rhombohedral BiK3F6 in R3 | r²SCAN+D3(BJ) (remark: doubtful: it includes the strain energy of another functional's geometry) | E_f: -2.86 eV atom⁻¹
monoclinic Sb2Te2S in C2/m | r²SCAN+D3(BJ) | atomic volume: 29.8 Å³/atom
tetragonal CuCo2W in I4/mmm, in the unit cell of WRh2Cu | HISS | mean density of states in a window of roughly ±0.2 eV centred on EF: 0.405 states/eV per atom | spin polarisation near the Fermi level: -38.35 % | largest local spin magnetic moment μ_spin: 1.961 μB
monoclinic Ga2AlInTeSe3 in Cm, +1.6% (100) biaxial strain, out-of-plane dimension fixed | PET-MAD-S 1.6+D3(BJ) (machine-learned potential) (remark: without LO-TO splitting) | highest optical phonon frequency at Γ: 371 cm-1
monoclinic Ca5SeS3Te in Cm | PBEsol (remark: without LO-TO splitting) | highest optical phonon frequency at Γ: 265 cm-1
cubic InPd2Mn in Fm-3m | PBEsol | lowest optical-branch frequency at the BZ center (negative for an imaginary mode): 117.5 cm-1
MgPtCuGa in F-43m | PBEsol+SOC | mean density of states in a window of roughly ±0.2 eV centred on EF: 0.302 states/eV per atom | Fermi-surface average of vF: 10.14 10⁵ m/s | shear modulus (VRH average): 27.69 GPa | VRH-averaged elastic modulus E: 77.75 GPa | c11: 141.0 GPa | c12: 131.7 GPa
Na5CuO4 in C2/m | r2SCAN | atomic volume: 13.7 Å³/atom
tetragonal AlNbN2 in I41/amd | r²SCAN+rVV10 | mean density of states in a window of roughly ±0.2 eV centred on EF: 0.206 states/eV per atom
tetragonal aluminium tantalate in I41md | HSE06 | atomic volume: 10.3 Å³/atom; vs experiment: AlTaO4 (C2/m): volume 11.73 Å³/atom (diffraction)
β-GaCo, 9 GPa | PET-OMAD-S (machine-learned potential) | polycrystalline longitudinal elastic wave velocity vl: 5.782 km/s | polycrystalline shear wave velocity: 2.780 km/s | Debye temperature from elastic constants: 419.0 K
trigonal CuCo2Nb3 in P-3m1 | r²SCAN+rVV10 | mean density of states in a window of roughly ±0.2 eV centred on EF: 0.805 states/eV per atom
tetragonal Al3Ga2Ta in P-4m2 | r2SCAN | lattice constant a: 3.871 Å | lattice parameter c: 6.695 Å | density ρ: 6.644 g/cm^3 | average nearest-neighbour interatomic distance: 2.613 Å | average distance d_avg from Ta to the 12 nearest atoms: 2.803 Å
orthorhombic Ag4Au3 in Immm, under uniaxial strain of +2.4% in the [010] direction | r2SCAN | mean density of states in a window of roughly ±0.2 eV centred on EF: 0.230 states/eV per atom | E_strain: 1.819 meV atom⁻¹ | stress along the uniaxial loading direction (positive for tension): 1.443 GPa
pseudocubic cadmium indium selenide | LDA | calculated band gap: 0.72 eV; vs experiment: band gap 1.55 eV (α, indirect, photoconductivity)
BaSrMg4Ag6 in P6/mmm, +4.5% biaxial strain in the (10-10) plane | r2SCAN | calculated band gap: 0.00 eV
rhombohedral CsGeH3 in R3m | LDA | calculated direct gap Eg,dir: 1.282 eV
TiSi3C4 in Amm2, +2% biaxial strain in the (001) plane | PBEsol | atomic volume: 11.2 Å³/atom
tetragonal NaKS in P4/nmm | HSE06 | calculated band gap: 3.52 eV
Ca4As2BrI in R-3m, on the lattice of Sr4As2BrI | HSE06 | calculated band gap: 2.32 eV
orthorhombic PtMo in Pmma, under uniaxial strain of -1% in the [001] direction | r2SCAN | lowest optical-branch frequency at the BZ center (negative for an imaginary mode): 97.66 cm-1
tetragonal InSnNi2 in P4/mmm | SevenNet-l3i5 (machine-learned potential) | atomic volume: 15.9 Å³/atom
cubic NbZr3N4 in Pm-3m | PBEsol | atomic volume: 11.5 Å³/atom
trigonal Zn3Cd3SeTe5 in P3m1, under uniaxial strain of +3% in the [0001] direction, other dimensions fixed | HSE06 (remark: without LO-TO splitting) | highest optical phonon frequency at Γ: 206 cm-1
cubic Ni2Ti in Fd-3m | EAM (force field) (remark: without LO-TO splitting) | highest optical phonon frequency at Γ: 404 cm-1
Mg3TaN3 in Cmcm, +2% biaxial strain in the (100) plane, other dimensions held | TM (remark: doubtful: the gap is so narrow that the bands may be crossed or inverted) | calculated band gap: 0.02 eV
orthorhombic CoCa2O3 in Immm | PBEsol+SOC | mean density of states in a window of roughly ±0.2 eV centred on EF: 0.568 states/eV per atom | largest local spin magnetic moment μ_spin: 1.249 μB | highest atom-resolved orbital moment mL in absolute value: 0.138 μB
orthorhombic Mo8NbTa in Cmmm, (001)-plane biaxial strain: +1% | BEEF-vdW | atomic volume: 16.5 Å³/atom
zinc blende gallium(III) nitride in F-43m | PBEsol on HSE06 bands + spin-orbit coupling | one-third of the trace of the electron mobility tensor at 300 K: 2089 cm2/V·s | electron mobility (strain-plane average, 300 K): 2089 cm2/V·s | electron drift mobility at 300 K, perpendicular to the strain plane: 2089 cm2/V·s | p-type carrier mobility at 300 K (orientational average): 93.95 cm2/V·s | average hole mobility in the strained plane at 300 K: 93.95 cm2/V·s | μp normal to the strained plane at 300 K: 93.95 cm2/V·s; vs experiment: electron mobility 760 cm²/(V s) (β, 300 K, Hall mobility, relatively pure samples), hole mobility 350 cm²/(V s) (zincblende, 300 K)
Mo2SSe2Te in P3m1, on the lattice of Sn2SSe2Te | r2SCAN | net magnetization: 0.67 Bohr magnetons per atom
SnPt2S4Se2 in P3m1, +1.5% uniaxial strain along [1-100] | r²SCAN+D3(BJ) | calculated band gap: 0.61 eV
cubic Pd7Ca in Fm-3m | GFN1-xTB (tight binding) | K0: 140 GPa